## Si<sub>3</sub>C<sub>5</sub> (P-43m, no. 215)
optB88-vdW results
cell volume per atom: 9.3 A^3/atom

## rock-salt BaTe
PBEsol results
cell volume per atom: 42.0 A^3/atom
expt.: volume 42.62 Å³/atom (diffraction)

## HfGeO<sub>4</sub> (C2/m, no. 12)
PBEsol results
cell volume per atom: 12.8 A^3/atom
expt.: HfGeO4 (I41/a): volume 10.34 Å³/atom (diffraction)

## GaAlO3 (R32)
LDA results
cell volume per atom: 8.9 A^3/atom

## PdAu (P2/m)
PBEsol results
cell volume per atom: 15.7 A^3/atom

## HgZn<sub>2</sub>SeTe<sub>2</sub> (P3m1, no. 156)
PBEsol results
cell volume per atom: 28.1 A^3/atom

## IrTe<sub>2</sub> (C2/m, no. 12)
PBEsol results
cell volume per atom: 23.8 A^3/atom
expt.: IrTe2 (C2): volume 23.77 Å³/atom (100 K, diffraction)

## SbTe (P-3m1)
PBEsol results
cell volume per atom: 31.1 A^3/atom